Computed values

Task: estimate the DFT-PBE result for a freestanding sheet of HfBiCl (+3% biaxial strain in its plane).
Answer: wavenumber of the lowest-lying optical phonon at the Brillouin zone centre (negative if imaginary) 24.45 1/cm

Task: estimate the HSE06@PBE result for GeSi₂N₄ (space group Cc) (-3% biaxial strain in the (001) plane, other dimensions held).
Answer: calculated minimum direct energy gap 5.355 eV

Q: What does DFT (LDA) give for ordered Mg₀.₅Hg₀.₅S (space group P4̄m2)?
A: The formation energy from the elements is -0.8 eV/atom.

Task: estimate the DFT-PBEsol result for Zr2N2O (space group I4/mmm).
Answer: Θ_D (elastic) 389.1 K

Task: estimate the DFT-r2SCAN result for Pb₃ZrHf₂O₉ (space group Cm) (remark: doubtful).
Answer: directional harmonic mean hole mass ⟨1/m_h*⟩⁻¹ 0.866 mₑ

Q: What does DFT-PBEsol give for SiP2O7 (space group P63/m) (+2% biaxial strain in the (0001) plane)?
A: The lattice strain Δd/d_0 of the (0001) planes is -0.540 %.

Task: estimate the rVV10 result for PtS₂ (space group Pa3̄).
Answer: electronic density of states near the Fermi level (within about 0.4 eV) 0.736 states/eV per atom, VRH shear modulus G 41.49 GPa, E_VRH 112.1 GPa, energy relative to the 1T phase 237.5 meV/atom, Poisson's ratio ν_H in the Hill approximation 0.350 and polycrystalline longitudinal sound velocity 4.716 km/s

Task: estimate the PBE0@PBE result for YAgTe₂ (space group P4̄2₁m) (-2% uniaxial strain along [110]).
Answer: calculated minimum direct energy gap 2.247 eV

Q: What does DFT-PBE give for ordered In₀.₂Ga₀.₄Al₀.₄As (space group Cm) (+2% biaxial strain in the (001) plane, other dimensions held) (remark: doubtful: the gap is so narrow that the bands may be inverted)?
A: The directional harmonic mean hole mass ⟨1/m_h*⟩⁻¹ is 0.067 mₑ.

Task: estimate the GFN1-xTB (tight binding) result for 4H diamond (C) (space group P63/mmc).
Answer: wavenumber of the lowest-lying optical phonon at the Brillouin zone centre (negative if imaginary) 387.4 1/cm

Q: What does DFT-PBE give for LuVN2F2 (space group P-4m2)?
A: The mass density is 6.933 g/cm3, the length of lattice vector a is 3.527 Å, the c-axis length is 5.619 Å and the mean bond length between the V site and its 4 nearest neighbours is 1.951 Å.

Q: What does PBE+U give for In3MnNi2O9 (space group Cmcm)?
A: The formation energy from the elements is -1.6 eV/atom.

Q: What does DFT-PBE give for In₂Ga₅As₇ (space group R3m) (+2% biaxial strain in the (0001) plane)?
A: The elastic strain energy is 7.253 meV/atom and the mean in-plane stress σ_∥ (positive = tensile) is 2.281 GPa.

Q: What does GW (G0W0@PBEsol) give for cubic BaZrO3 (space group Pm-3m) (-2.25% biaxial strain in the (001) plane, other dimensions held)?
A: The calculated energy gap is 4.7 eV.
In the lab, unstrained BaZrO3 (cubic perovskite, Pm-3m) shows a band gap of 4.74 eV (UV-visible transmittance).

Q: What does DFT-PBEsol give for ordered Al₀.₅Ga₀.₅BN₂ (space group Amm2)?
A: The wavenumber of the lowest-lying optical phonon at the Brillouin zone centre (negative if imaginary) is 196.8 1/cm, the average ε_∞ is 5.159 and the static refractive index n(0) averaged over directions is 2.271.

Task: estimate the PW91 result for Pd₃AuSn₂ (space group P3̄m1) (+2% uniaxial strain along [1-100]).
Answer: cell volume per atom 18 Å³ per atom

Q: What does PET-MAD-S 1.6 (machine-learned potential) give for HfVN2 (space group P-6m2)?
A: The wavenumber of the lowest-lying optical phonon at the Brillouin zone centre (negative if imaginary) is 192.1 1/cm.

Task: estimate the PBE+U result for FeNiMn4O8 (space group P1).
Answer: cell volume per atom 11 Å³ per atom

Task: estimate the rigid-ion Morse (force field) result for Mg2Zn3O5 (space group Imm2) (+1.5% biaxial strain in the (010) plane).
Answer: cell volume per atom 12 Å³ per atom

Q: What does DFT-PBE give for skutterudite IrSb₃ (remark: doubtful: the gap is so narrow that the bands may be crossed or inverted)?
A: The calculated minimum direct energy gap is 0.037 eV.

Task: estimate the PET-OMAD-S (machine-learned potential) result for AlPO4 (space group P63mc) (+2.4% biaxial strain in the (0001) plane, other dimensions held).
Answer: elastic strain energy 16.98 meV/atom and mean in-plane stress σ_∥ (positive = tensile) 6.108 GPa

Q: What does rSCAN give for stannite Cu2HgSnSe4 (space group I-42m) (+4.5% uniaxial strain along [001])?
A: The elastic strain energy is 5.689 meV/atom and the stress along the uniaxial loading direction (positive for tension) is 1.755 GPa.

Task: estimate the DFT-PBEsol result for ordered TiGe₀.₂₅Si₁.₇₅ (space group C2).
Answer: electronic density of states near the Fermi level (within about 0.4 eV) 0.365 states/eV per atom

Q: What does PBE+D3(BJ) give for ordered CaMg₁.₇₅Zn₀.₂₅ (space group Amm2) (+1% biaxial strain in the (001) plane)?
A: The electronic density of states near the Fermi level (within about 0.4 eV) is 0.667 states/eV per atom.

Task: estimate the DFT-PBE result for Ca₂Mn₂N (space group P4/mmm) (-1% biaxial strain in the (001) plane).
Answer: length of lattice vector a 5.010 Å, c-axis length 3.757 Å, mass density 3.594 g/cm3, mean nearest-neighbor separation 2.379 Å, shortest Mn nearest-neighbour distance 1.878 Å and longest Mn bond length in the first coordination shell 3.131 Å

Task: estimate the rev-vdW-DF2 result for Sc3GaN4 (space group P21/m).
Answer: calculated energy gap 0.6 eV

Task: estimate the rev-vdW-DF2 result for Pb3SnSe4 (space group P4mm).
Answer: cell volume per atom 28 Å³ per atom

Task: estimate the DFT-r2SCAN result for Li (space group Im3̄m).
Answer: electronic density of states near the Fermi level (within about 0.2 eV) 0.438 states/eV per atom, ⟨v_F⟩ 9.168 10⁵ m/s, direction-averaged Drude plasma frequency 7.029 eV and (ρλ)_avg over directions 9.386 10⁻¹⁶ Ω m²
In experiments on it, the plasma energy is 6.4 eV (by fitting optical data).

Task: estimate the PET-MAD-S 1.6 (machine-learned potential) result for WTi2VS8 (space group Cmm2) (+1.2% biaxial strain in the (001) plane).
Answer: cell volume per atom 19 Å³ per atom

Q: What does PBE+U give for LiCuMnF₄ (space group Imma)?
A: The length of lattice vector a is 5.949 Å, the length of lattice vector b is 6.570 Å and the c-axis length is 8.853 Å.

Task: estimate the DFT (LDA) result for ordered Mg₀.₅Zn₀.₅O (space group P4/mmm).
Answer: calculated energy gap 1.5 eV
In experiments on Mg0.5Zn0.5O (alloy, P63mc), the band gap is 4.5 eV (film).

Q: What does DFT-PBEsol give for BaCuSnTe₄ (space group I4̄) (remark: doubtful: it includes the strain energy of another functional's geometry)?
A: The formation energy from the elements is -0.5 eV/atom.